DFT results

compound & space group & case & theory & remark & result & measured \\
\hline
chalcopyrite CuAlS2 & - & - & r²SCAN & - & average volume per atom 18 Å3/atom & volume = 18.38 Å³/atom (diffraction) \\
monoclinic ZnCdTaN3 & Cm & superlattice period 1 + 1 & HSE & - & m_h* (harmonic average over directions) 1.243 m_e & - \\
monoclinic HfLi2AgAuHg & Pc & superlattice period 2 + 2 & HISS & - & calculated VBM–CBM gap 0.0 eV & - \\
orthorhombic Cd2TaN3 & Cmc21 & - & HSE & - & m_h* (harmonic average over directions) 1.319 m_e & - \\
TaTi & P-6m2 & 3 + 3 superlattice & revTPSS & - & electronic density of states near the Fermi level (within about 0.4 eV) 1.396 states/eV per atom & - \\
rhombohedral Ba3PtAu8 & R-3m & - & HSE & - & average volume per atom 23 Å3/atom & - \\
trigonal AlSiSb & P3m1 & - & TASK & - & calculated VBM–CBM gap 0.9 eV & - \\
monoclinic Ti2Cu3Ag3 & P21/m & superlattice period 2 + 2 & LDA & - & electronic density of states near the Fermi level (within about 0.4 eV) 0.693 states/eV per atom & - \\
orthorhombic YCoFeSiGe & Pmn21 & superlattice period 2 + 2 & PET-OMat-S (machine-learned potential) & - & compression modulus 134 GPa & - \\
YGaSiGe & P4/mmm & 1 + 1 superlattice & TM & - & electronic density of states near the Fermi level (within about 0.4 eV) 0.400 states/eV per atom & - \\
rhombohedral Ti3Ag3Pt2 & R-3m & superlattice period 1 + 1 & LDA & doubtful: it includes the strain energy of another functional's geometry & enthalpy of formation -0.2 eV per atom & - \\
tetragonal Rh3Pt & I4/mmm & - & GGA-PBEsol & - & electronic density of states near the Fermi level (within about 0.4 eV) 1.481 states/eV per atom & - \\